DFT results

| compound | symmetry | system | measured | theory | remark | result |
|---|---|---|---|---|---|---|
| orthorhombic TaW<sub>5</sub>Mo<sub>6</sub> | Immm | neutral tungsten-site vacancy (V<sub>W</sub>) (site 1 of 3), 24-atom simulation cell | - | GGA-PBEsol | - | density of states within about 0.4 eV of the Fermi level 0.623 states/eV per atom |
| monoclinic Sc<sub>3</sub>Hf<sub>2</sub>N<sub>4</sub> | C2/m | (001) slab, 6.7 Å thick film | - | HISS | - | density of states within about 0.2 eV of the Fermi level 0.355 states/eV per atom |
| tetragonal Ti<sub>2</sub>NbCN<sub>2</sub> | I4/mmm | - | - | r²SCAN | - | energy of formation -1.48 eV per atom |
| metacinnabar (HgS) | - | manganese-on-mercury substitution (Mn<sub>Hg</sub>), 1/16 substitution | - | vdW-DF-cx | doubtful: it includes the strain energy of another functional's geometry | substitution energy -0.39 eV |
| Y2Co12P7 | P-6 | Se substituting for P (site 1 of 3), 1 in 14 | - | r²SCAN | doubtful: the cells may differ in a second way, such as a distortion that only some of them made, so their differences needn't come from the stated change | lattice constant a 8.986 Å; lattice constant c 3.581 Å; change in volume per atom 0.417 % |
| Mg2NiO3 | P-3m1 | (11-20) surface, 6.0 Å film | - | HSE | - | mean distance to the nearest neighbour 1.984 Å; distance between the film's outermost nuclei 4.374 Å; shortest distance between two atoms 1.968 Å |
| monoclinic YGaCO | C2/m | - | - | r²SCAN | - | lattice constant a 6.020 Å; lattice constant b 3.476 Å; lattice constant c 10.65 Å; density 5.664 g/cm³; mean distance to the nearest neighbour 2.096 Å; mean distance from Ga to its 4 nearest neighbours 2.072 Å |
| tetragonal CrRh<sub>4</sub> | I4/m | (110) slab, 8.4 Å thick film | - | BLYP | doubtful: it includes the strain energy of another functional's geometry | surface energy 1.92 J/m² |
| tetragonal Sr<sub>4</sub>SbTe<sub>2</sub>Cl | I4/mmm | (100) slab, 9.8 Å thick film | - | HSE | - | calculated band gap 1.77 eV |
| orthorhombic Ru<sub>3</sub>Rh<sub>2</sub>CoAl<sub>6</sub> | Immm | - | - | GGA-PBEsol | without LO-TO splitting | top optical phonon 372 cm⁻¹ |
| Hf<sub>4</sub>ZrS<sub>4</sub>Se<sub>6</sub> | - | freestanding sheet | - | HSE | - | ionization potential 6.39 eV |
| trigonal Ba<sub>5</sub>Sr<sub>2</sub>Au<sub>2</sub> | P-3m1 | - | - | MACE-MPA-0 (machine-learned potential) | - | shear modulus (Hill average) 4.83 GPa; Young's modulus (Hill average) 12.43 GPa; elastic constant C11 15.85 GPa; elastic constant C12 5.66 GPa; elastic constant C13 6.39 GPa; elastic constant C33 18.66 GPa |
| hexagonal ScNi<sub>3</sub>Ga<sub>2</sub> | P6<sub>3</sub>/mmc | (10-10) slab, 10.5 Å thick film | - | HSE | - | density of states within about 0.2 eV of the Fermi level 0.428 states/eV per atom |
| monoclinic Cs<sub>2</sub>KNa<sub>3</sub>I<sub>6</sub> | Cm | - | - | SOGGA | - | hole mass (harmonic mean over directions) 1.109 m_e |
| tetragonal HfTa<sub>4</sub>C<sub>5</sub> | I4/m | sulfur-on-carbon substitution (S<sub>C</sub>) (next to 2 Hf and 4 Ta), 1/15 substitution | - | MS1 | doubtful: it includes the strain energy of another functional's geometry | substitution energy 1.32 eV |
| tetragonal LaSc<sub>2</sub>In<sub>3</sub> | P4/mmm | (110) slab, 10.2 Å thick film | - | optB88-vdW | doubtful: it includes the strain energy of another functional's geometry | surface energy 0.99 J/m² |
| orthorhombic Ti<sub>5</sub>NbCo<sub>6</sub> | Immm | - | - | N12 | - | density of states within about 0.4 eV of the Fermi level 0.966 states/eV per atom |
| Fe3AlN4 | R3m | neutral Al vacancy, 32-atom cell | - | GGA-PBEsol | - | density of states within about 0.4 eV of the Fermi level 0.671 states/eV per atom; spin polarisation near the Fermi level -0.66 % |
| orthorhombic SrAgCuGe<sub>2</sub> | F222 | - | - | GGA-PBEsol | - | volume 19.5 Å³ per atom |
| Ag2O3 | Fdd2 | - | a = 10.49, b = 12.869, c = 3.664 Å (diffraction, on the paper's own axes) | r²SCAN | - | lattice constant a 10.49 Å; lattice constant b 12.90 Å; lattice constant c 3.696 Å |
| rhombohedral Y<sub>2</sub>InP | R-3m | (11-20) slab, 7.7 Å thick film | - | r²SCAN | - | calculated band gap 0.00 eV |
| Sr2NiF6 | P-3m1 | - | - | GGA-PBEsol | - | bulk modulus 89 GPa |
| tetragonal Co<sub>4</sub>Ga<sub>3</sub>Ge | P4/mmm | - | - | r²SCAN | doubtful | energy of formation -0.13 eV per atom |
| orthorhombic LuMnO<sub>3</sub> | Pnma | lead-on-manganese substitution (Pb<sub>Mn</sub>), dopant: Pb, 25% | - | TASK | - | calculated gap between filled and empty levels 0.000 eV |
| orthorhombic Au<sub>4</sub>Al | Cmmm | - | - | MS-B86bl | doubtful: it includes the strain energy of another functional's geometry | energy of formation -0.23 eV per atom |
| trigonal Zr<sub>2</sub>Sn<sub>3</sub>S<sub>10</sub> | P-3m1 | bismuth-on-tin substitution (Bi<sub>Sn</sub>) (site 2 of 2), 1/9 substitution | - | r²SCAN+D3(BJ) | - | substitution energy 1.46 eV |
| ZnTiN2 | Pna21 | (010) surface, 9.7 Å film | - | r²SCAN | - | electron affinity 2.48 eV |
| Pt2NiAg | - | (11-20) film, about 8 Å thick, with Zn for the outermost Ag | - | GGA-PBEsol | - | mean distance to the nearest neighbour 2.543 Å; height between the outermost atoms 6.692 Å; distance from a replaced site to the nearest atom of the rest of the film 2.608 Å |
| Ta3W3Si2Ge | P-62m | - | - | GGA-PBEsol | - | energy of formation -0.32 eV per atom |
| rhombohedral Mg<sub>4</sub>Au<sub>2</sub>Sn | R-3m | (0001) slab, 7.7 Å thick film | - | WC | - | density of states within about 0.2 eV of the Fermi level 0.285 states/eV per atom |
| Mn2Fe4PdPtCo4 | C2/m | - | - | GGA-PBEsol | - | energy of formation 0.01 eV per atom |
| cubic ZrMoZn<sub>4</sub> | F-43m | neutral zinc on the zirconium site (Zn<sub>Zr</sub>), 24-atom simulation cell | - | GGA-PBEsol | - | density of states within about 0.4 eV of the Fermi level 0.712 states/eV per atom |